Simulation summary

monoclinic GeMg2O2Te2 (space group Cm, #8) was studied in PBE+D3(BJ), where its calculated energy gap equals 0.00 eV. Within HSE06@PBE, rhombohedral indium monotelluride (space group R3m, #160) (under biaxial strain of +1.2% in the (0001) plane) (remark: doubtful: the gap is so narrow that the bands may be crossed or inverted) is found to have a calculated energy gap of 0.09 eV. Experiment gives unstrained InTe (tetragonal TlSe-type, I4/mcm) a band gap of 0.4 eV (77 K, scanning tunnelling spectroscopy). orthorhombic O6PbSrZr2 (space group Pmm2, #25) was studied in PBE0@PBE, where its calculated energy gap equals 5.48 eV. Ag2In2GeS6 (space group Cc) (+2.25% shear strain between [010] and [001]) was studied in DFT-LDA, where its calculated energy gap equals 0.58 eV. As measured, unstrained Ag2In2GeS6 (monoclinic, Cc) has a band gap of 2.3 eV. rhombohedral ordered Mg0.4Cd0.2Zn0.4O (space group R3m, #160) (ordering with R3m symmetry, 30% of pairs unlike) was studied in PBEsol+D3, where its calculated energy gap equals 0.33 eV. Within MS2, tetragonal MoN2Zr (space group P4/mmm, #123) (lattice parameters set to ZrTiN2 values) is found to have a calculated energy gap of 0.00 eV. rhombohedral IGZO (space group R3m, #160) (uniaxially strained by -0.5% along [0001]) was studied in DFT-LDA, where its calculated energy gap equals 1.11 eV. Experiment gives unstrained InGaZnO4 (R-3m) a band gap of 3.5 eV (single crystal). Within DFT-LDA, monoclinic CdMnSe2 (space group Cm, #8) (under biaxial strain of -0.8% in the (010) plane) is found to have a calculated energy gap of 0.92 eV. trigonal SSeZr (space group P3m1, #156) was studied in HSE03, where its calculated energy gap equals 0.56 eV. Measurements on SSeZr (alloy, P-3m1) find a band gap of 1.32 eV (optical absorption). tetragonal GaN4Sc2Y (space group I4/mmm, #139) was studied in DFT (PBE), where its calculated energy gap equals 0.55 eV. Within HSE06 hybrid DFT, cubic AgNaO (space group F-43m, #216) is found to have a calculated energy gap of 0.19 eV. rhombohedral BiFe2O6Ru (space group R3, #146) was studied in DFT (PBEsol), where its calculated energy gap equals 0.00 eV. Within DFT (PBEsol), ZnIn2O4 (space group Pnma) (+2.4% uniaxial strain along [100]) is found to have a calculated energy gap of 0.59 eV. Within DFT (PBE), rhombohedral dicalcium nitride (space group R-3m, #166) (at 4.5 GPa) is found to have a calculated energy gap of 0.00 eV. Within DFT (PBEsol), hexagonal cobalt(II) selenide (space group P6_3/mmc, #194) (uniaxially strained by +0.5% along [0001]) is found to have a calculated energy gap of 0.00 eV. ilmenite-type cadmium titanate (under biaxial strain of -2% in the (0001) plane) was studied in HSE06 hybrid DFT, where its calculated energy gap equals 4.62 eV. When CdTiO3 (R-3) is measured, the band gap is 4.0 eV (film, 151.04 nm, UV-Vis transmission). Within optB86b-vdW, orthorhombic N3TaVW (space group Amm2, #38) (at 6 GPa) is found to have a calculated energy gap of 0.00 eV. Within DFT (PBE), rhombohedral ordered YIn0.5Ga0.5N2 (space group R3m, #160) is found to have a calculated energy gap of 1.08 eV. Within DFT-LDA, trigonal ordered ZnS0.5Se0.5 (space group P3m1, #156) (under biaxial strain of -1.6% in the (0001) plane) is found to have a calculated energy gap of 1.50 eV. tetragonal ordered Ba0.5Ca0.5TiO3 (space group P4/mmm, #123) (uniaxially strained by -1% along [001]) was studied in DFT (PBE), where its calculated energy gap equals 1.81 eV. Within DFT (PBE), rhombohedral Ba2BiO6Ta (under biaxial strain of +3% in the (10-10) plane) is found to have a calculated energy gap of 2.41 eV. Experiment gives Ba2BiO6Ta (R-3) a band gap of 3.2 eV (film, 40 nm, optical absorption). ZrHf2C2Si (space group P3m1) (-3.6% biaxial strain in the (0001) plane, other dimensions held) was studied in DFT (PBE), where its calculated energy gap equals 0.00 eV. Within DFT (PBE), alpha-BeI2 (space group Ibam) is found to have a calculated energy gap of 3.77 eV. Within HSE06@PBE, monoclinic Ca2O6PbSn (space group C2/m, #12) is found to have a calculated energy gap of 2.02 eV.